Formula, Space group, System, experiment, Method, Result
Sc3InS6, #146, -, -, Boltzmann equation in r2SCAN, "proportion of the phonon thermal conductivity due to interband tunnelling at 300 K in r2SCAN 10.04 %; r2SCAN Boltzmann-transport lattice thermal conductivity anisotropy (highest/lowest direction) at 300 K 1.14; κ_lat along the lowest-conductivity axis (T = 300 K, BTE, r²SCAN) 2.75 W/(m K); mean fractional phonon linewidth ⟨Γ/ω⟩ at T = 300 K from r²SCAN 2.3 %; orientation-averaged phonon thermal conductivity at 300 K from r²SCAN Boltzmann transport calculations 2.88 W/(m K)"
ZrO2, #12, -, "ZrO2 (P21/c): volume 11.73 Å³/atom (298 K, diffraction)", DFT-HSE06, mean atomic volume 14.7 Å^3/atom
BaSbO2Cl, #63, -, -, DFT-HSE06, calculated band-gap energy 4.02 eV
Bi3OTe3, #176, (0001) slab, -, r2SCAN+rVV10, vacuum work function 4.14 eV
BaW2O6, #12, -, -, DFT-HSE06, formation energy per atom -2.37 eV/atom
Ti4CN3, #166, -, -, isotropic Eliashberg theory in r2SCAN, r2SCAN-based critical temperature within the isotropic Migdal–Eliashberg formalism 5.9 K
ZnGa2O4, Fd-3m, temperature: 300, "thermal conductivity 22.1 W/(m K) (spinel, single crystal, 298 K), thermal conductivity 19.46 W/(m K) (polycrystal, 295 K)", "Boltzmann equation in PET-OMat, on a structure that the potential relaxed and DFT didn't", "coherence fraction κC/κL at 300 K (MLIP, BTE) 3.86 %; four-phonon scattering fraction for heat-carrying phonons at 300 K (BTE, MLIP) 3.7 %; mean free path above which phonons carry half of the heat at 300 K (Boltzmann transport, machine-learned potential) 110.6 nm; aa component of the lattice thermal conductivity tensor at 300 K (phonon Boltzmann equation, ML interatomic potential) 18.57 W/(m K); lattice contribution to the thermal conductivity along b at 300 K (Boltzmann transport, ML interatomic potential) 18.57 W/(m K); κL,c(300 K) from MLIP + phonon BTE 18.57 W/(m K)"
Ruddlesden-Popper Ba2SnO4, I4/mmm, "gap: HSE06, wavelength: 470, thickness: 500", -, r2SCAN with independent particles and HSE06's gap, spread of the absorption onset energy E_onset between polarisations 0.01 eV; α at λ = 470 nm 0.00 per μm; theoretical maximum solar cell efficiency for a film 500 nm thick 0.0 %; independent-particle electronic dielectric constant 3.77; νd 38.9